A Ta atom (in Cl4Ta; bonded to 4 Cl, and to 3 O of the surface) of the adsorbed product of the step O-H* + TaCl5 → O-TaCl4* + HCl on hydroxylated α-Al2O3(0001) surface with 15.3 bridging OH groups per nm² (coverage 0.73 per nm²) was studied in HSE06 ΔSCF on r²SCAN+rVV10 geometries (remark: its lab check passed, but had no case like this; its calibration, in a metal, may not carry over; the product may have lower forms; less sure for a transition metal in a compound), where its Ta 4f7/2 binding energy (referenced to the vacuum level of the adsorbate-free surface, calibrated to one measured line) equals 30.90 eV. B33 ZrAl was studied in r²SCAN, where its lattice parameter a equals 3.3695 Å, its length of lattice vector b equals 10.904 Å and its unit-cell edge length c equals 4.2751 Å. Experimentally, ZrAl (Cmcm) has a = 3.353, b = 10.866, c = 4.266 Å (on the paper's own axes). A Zn atom (neighbours O at 1.91, 1.93, 1.95 and 1.97 Å; nearest metal Zn at 2.78 Å; 2.51 Å from the defect) at interstitial H (charge +1; as a hydroxyl; nearest metals Zn at 2.4 Å, Zn at 2.5 Å, Zn at 2.5 Å, Zn at 2.5 Å and In at 2.6 Å) in a-In-Zn-O (cation ratio In:Zn = 1:3) was studied in r²SCAN (remark: not checked against measurements; a learned potential made the glass; without the cell's charged background, about 0.2 eV higher per unit of positive charge; with the core hole its sign may differ), where its Zn 1s BE shift (initial state only) vs. mean Zn BE of the defect-free film equals 0.23 eV and its Zn 1s BE shift (initial state only, same atom, defective minus pristine) equals 0.14 eV. A Zn atom (bonded to 4 O; 2.82 Å from the defect) at an O vacancy (charge 0; the missing O was bonded to 1 In, 1 Ga and 1 Zn; nearest metals In at 1.4 Å, Ga at 1.6 Å, Zn at 2.3 Å, Zn at 2.8 Å and Zn at 3.0 Å) in am-InGaZnO4 was studied in LAK on r²SCAN geometries (remark: such values missed their lab check; a learned potential made the glass), where its C_Q (e²qQ/h) of ⁶⁷Zn equals -14.3 MHz. The solute element Mo at the (111)-oriented free surface of Cu in Fm-3m, no. 225 (unreconstructed, with the B step (close-packed, with a triangular microfacet), on the vicinal (332) surface with terraces 11.7 Å wide, one Mo per 7.6 Å of step, with Mo in place of a top-layer Cu atom at the step's foot) was studied in r²SCAN+rVV10 on rescaled PBEsol geometries (remark: relaxed with another moment than this method's; a lower electronic state may be missing), where its Mo magnetic moment equals 0.9 μ_B. A surface Ti atom (bonded to H and 8 Si, and to C and Ga of the adsorbate; 0.1 Å above the adsorbate-free surface's top heavy atom) beside intact adsorbed GaMe3 on clean C54-TiSi2(001) (coverage 0.64 per nm²) was studied in r²SCAN ΔSCF on r²SCAN+rVV10 geometries (remark: its lab check passed, but had no case like this; the thin slab distorts; the surface is metastable, as it has a lower form; at best metastable, as a reacted form is lower), where its Ti 2p3/2 chemical shift referenced to the substrate's own Ti 2p3/2 line equals 0.68 eV, its ΔBE_initial(Ti 2p3/2) vs. substrate peak equals 1.05 eV and its final-state contribution to the Ti 2p3/2 core-level shift relative to the substrate peak equals -0.37 eV. Within r²SCAN on r²SCAN+rVV10 geometries, an N atom (in H3N2; bonded to 2 H and N, and to Mo of the surface) of the adsorbed product of the step N2H4 → NHNH2* + H* (N2H4 dissociates at a bond to H) on Mo(110) with half a monolayer of O adsorbed at three-fold hollows in a (2×1) pattern (coverage 0.89 per nm²) (remark: the product may have lower forms) is found to have an initial-state Bader charge of N (no core hole) of -0.82 e, a final-state partial charge on N from Bader analysis, including the charge of the core hole of -1.03 e and a change in adsorbate Bader electron population from the ground state to the core-hole state (overestimates electron transfer) of 0.51. Within ωB97X-D3(BJ), gaseous 1,3-C4F6 (name: hexafluoro-1,3-butadiene) is found to have a ZPE of 1.088 eV. the deposition of NiSi2(s) from Ni(CH2CHCH2)2(g) and 2 SiH3N(CH3)2(g), releasing 2 CH3NCH2(g), 3 C2H2(g) and 6 H2(g) was studied in ωB97M(2) with measured sublimation enthalpies and rev-vdW-DF2's formation energy of the solid (remark: the same calculation in ωB97M-V missed its lab check), where its ΔrH(298 K) equals 7.85 eV. near-interface oxygen vacancy in a-SiO2/a-InGaZnO4, structural model 2 (4.4 Å into the amorphous SiO2 from interface 1, at a site bonded to 2 Si) was studied in HSE (remark: one site in one model; a nearby site is lower; a lower state of another sort isn't counted; not converged with the cell's size; this method missed its lab check), where its (+2/0) charge transition level above the a-InGaZnO4 VBM equals 1.91 eV, its EC − Et (+2/0, a-InGaZnO4) equals 0.71 eV, its (+2/0) charge transition level above the a-SiO2 VBM equals 3.15 eV and its EC − Et (+2/0, a-SiO2) equals 4.32 eV. an extra Sc atom in amorphous Al2O3 (charge +2, Fermi level at mid-gap, mean over cells' lowest sites) was studied in PBEsol on r²SCAN geometries (remark: not checked against measurements; a learned potential made the glass; an electronic state is unsure; charge or spin leaves the guest in some cells; this method may prefer other sites), where its insertion energy relative to bulk Sc equals -2.67 eV and its incorporation energy relative to an isolated Sc atom equals -7.20 eV. Within ωB97M-V//ωB97X-D3(BJ), the Al(NH2)2⁺ + F dissociation pathway of isolated AlF(NH2)2⁺ (remark: not checked against measurements) is found to have a fragmentation energy at 0 K of 3.88 eV. Within RPBE ΔSCF on r²SCAN+rVV10 geometries, a C atom (in C4H10Al; bonded to 2 H, C and Al; C-C 1.53 Å, C-Al 2.03 Å) of reacted AlEt3 (split into C4H10Al (on Co) and C2H5 (on Co)) on clean (0001) surface of cobalt (coverage 1.19 per nm²) (remark: not checked against measurements; other products may be lower) is found to have a core-level C 1s binding-energy shift (relative to C bonded to 2 H, C and Al in gaseous AlEt3, after adding the adsorbate-free surface's work function) of -1.27 eV. Ga-substituted wurtzite AlN (16.7% cation-site substitution) (stress-free, one quasi-random Al40Ga8N48 cell) was studied in r²SCAN (remark: the same calculation in r2SCAN+rVV10 missed its lab check), where its optical dielectric constant normal to the c-axis equals 4.35 and its out-of-plane optical dielectric constant (parallel to c) equals 4.53. bis(N,N'-diisopropylacetamidinato)nickel adsorbed on bare NiSi(010), in the setting Pnma, whose b is the shortest axis (coverage 0.44 per nm², intact) was studied in r²SCAN+rVV10 (remark: partly dissociated, with a bond stretched by over 18%; the thin slab distorts; the surface is metastable, as it has a lower form), where its net charge of the adsorbed species by Bader partitioning equals -0.82 e, its work function change upon adsorption equals -1.36 eV and its magnitude of the net Hirshfeld spin moment on the adsorbate equals 1.19 μ_B. Within PBEsol on rescaled r²SCAN geometries, interstitial H in Ti2AlC in P63/mmc (under 1 bar of H2, if no compound forms) (remark: not checked against measurements; beyond the dilute limit, so only a formal value) is found to have a log10 of the hydrogen solubility (atoms per host atom) at 100 °C of 1.7, a log10 of the hydrogen solubility (atoms per host atom) at 400 °C of -0.6 and a log10 of the hydrogen solubility (atoms per host atom) at 800 °C of -1.6. Within ωB97M-V//r²SCAN+rVV10, Hf(OiPr)4 adsorbed on amorphous SiO2 with 4.1 F per nm² (coverage 0.69 per nm², intact) (remark: not checked against measurements; one small patch, and a learned potential made the glass; counts from the monomer, though the vapour can be largely dimers; the surface is metastable, as it has a lower form) is found to have an electronic adsorption energy ΔE_ads, exothermic negative of -1.47 eV. Within r²SCAN ΔSCF, an Al atom (bonded to 1 O at 1.90 Å and 7 Ti at 2.73 to 3.10 Å; in the electrode's outer plane) in a stack of monoclinic HfO2(001) between Ti3AlC(001) electrodes (remark: atoms' shifts narrowly missed their lab check; one small model of the interface; the stack's own moments are left out; the frozen core made Al's shifts 12% off in test molecules) is found to have a relative Al 2p binding energy (mean line inside the electrode set to zero) of 0.73 eV. an O vacancy in amorphous In-Ga oxide (In:Ga = 2:1) (mean over sites) was studied in DD-PBE0 + transition-state theory with r²SCAN prefactors (remark: a learned potential made the glass; not checked against measurements; only 16 of 32 sites gave a value; in r2SCAN it would probably ionise first at most sites; a larger cell would probably lower r2SCAN's barrier at most sites), where its base-10 logarithm of the transition-state-theory rate (per second) for the lowest-barrier vacancy hop, q = 0, 100 °C equals -14.4, its base-10 logarithm of the transition-state-theory rate (per second) for the lowest-barrier vacancy hop, q = 0, 250 °C equals -6.4 and its base-10 logarithm of the transition-state-theory rate (per second) for the lowest-barrier vacancy hop, q = 0, 400 °C equals -2.0. A tin-on-phosphorus substitution in zinc-blende GaP in F-43m, no. 216 (in the growth that favours it most, with chemical potentials relative to the elements of 0 eV for Sn and -1.05 eV for P) was studied in r²SCAN with HSE06 band edges (remark: not converged with the cell's size; not checked against measurements), where its defect formation energy ΔHD,q (q = +2, EF = EV) equals 1.36 eV. the gas-phase dissociation As(NMe2)2 → As(NMe2) + NMe2 was studied in PBE0-D3(BJ)//ωB97X-D3(BJ) (remark: not checked against measurements; a ground state's spin is unsure), where its 0 K bond dissociation energy equals 2.26 eV. The reaction Si-N + HBr → Si-Br + H-N of one molecule with one Si-N bond in amorphous Si36N22C28H54 (SiCN:H, [H] = 39 at.%) (at one 1.77 Å bond picked as typical, with the attacked Si bonded to 3 N and 1 C, and the leaving N to 3 Si at angles of 118° and 122° to the bond, with the molecule beside it, before it reacts) was studied in r²SCAN+rVV10 (remark: the glass is a bond-switching model; the molecule is no longer intact at the start), where its Si–N distance (attacked atom to leaving atom) equals 1.94 Å, its distance of the molecule's bromine atom from the attacked silicon atom equals 3.90 Å, its distance between the Br of the molecule and the transferred H equals 2.51 Å and its internuclear distance r from the migrating H to the leaving-group N equals 1.05 Å. Within rev-vdW-DF2, Ta_Mo in free-standing monolayer 2H-MoS2 is found to have a lowest-energy charge state for a mid-gap Fermi level of -1 e. Within r²SCAN+rVV10, Ag_6 on clean TaC(100) (unreacted with the surface) (remark: this method missed its lab check) is found to have an energy of the heaped or upright form less the flat-lying form of 0.01 eV. Within PBEsol on HSE06 geometries, a nitrogen-on-silicon substitution in zinc-blende SiGe (an ordered alloy, charge 0, spin 1/2, about Td symmetry, nucleus: Si with 4 Ge at 2.39 to 2.44 Å, 2.44 Å from the atom with the most spin, mean of 12 alike) (remark: rough, as it's sensitive to the k-mesh; the isotropic part lacks core polarization) is found to have an isotropic hyperfine interaction with the ²⁹Si nucleus of -5.67 MHz and a ²⁹Si dipolar hyperfine coupling T (A∥ = a_iso + 2T) of -0.76 MHz. A C atom (bonded to O and Mo, and to O of the surface) of intact adsorbed Mo(CO)6 on bare (-111) surface of monoclinic ZrO2 (coverage 0.75 per nm²) was studied in r²SCAN+rVV10, where its bond length d(C-O) equals 1.27 Å, its bond length d(C-Mo) equals 2.22 Å, its distance from adsorbate C to the bonded surface O atom equals 1.32 Å and its height h above the top non-H atom of the adsorbate-free slab equals 1.2 Å. Within GGA-PBEsol, polar orthorhombic (Pca21) HfO2 with La on 12.5% of the cation sites and F on 6.25% of the anion sites (stress-free, one quasi-random Hf28La4O60F4 cell, uniform polarization reversal with the polar and spacer layers swapping roles) (remark: not checked against measurements) is found to have an energy of the polarization-reversed state with respect to the starting state, for a fixed dopant arrangement of 67.9 meV per formula unit and a half of the polarisation reversal 2P_s along the c-axis of 43.9 μC cm⁻². Within HSE, a titanium-on-hafnium substitution paired with an oxygen vacancy in monoclinic HfO2 (charge 0, spin 1, on the O site with 3 Hf at a mean 2.08 Å, about C1 symmetry, nucleus: O with 3 Hf at 2.05 to 2.10 Å, 3.65 Å from the atom with the most spin) is found to have a PAW-sphere p spin population of the atom of 0.010 electrons. Within r²SCAN+rVV10, an In atom (bonded to 3 C, and to O of the surface) of intact adsorbed InMe3 on TiN(111) with a complete O monolayer at the would-be N positions and 1/3 ML of H bound to O (coverage 1.08 per nm²) (remark: an idealized termination) is found to have a bond length d(In-C) of 2.19 Å, a distance from adsorbate In to the bonded surface O atom of 2.34 Å and a height h above the top non-H atom of the adsorbate-free slab of 2.3 Å. Within rev-vdW-DF2//r²SCAN+rVV10, HF on clean anatase TiO2(101) (coverage 0.86 per nm², intact) (remark: not checked against measurements) is found to have an electronic adsorption energy ΔE_ads, exothermic negative of -0.57 eV. The (111) superlattice intrinsic stacking fault in CuAu in P4/mmm, no. 123 (with a shift of 1/6[11-2], after sliding sideways from the ideal structure) was studied in PBEsol on r²SCAN geometries (remark: the same calculation in r2SCAN missed its lab check), where its planar fault energy equals -11.6 mJ/m². Within ωB97M-V//ωB97X-D3(BJ), gaseous IBr (name: iodine monobromide) (remark: not checked against measurements) is found to have an ionization energy without geometry relaxation of 9.72 eV, an ionization energy (adiabatic) of 9.68 eV and an adiabatic electron affinity EA_ad of 2.58 eV.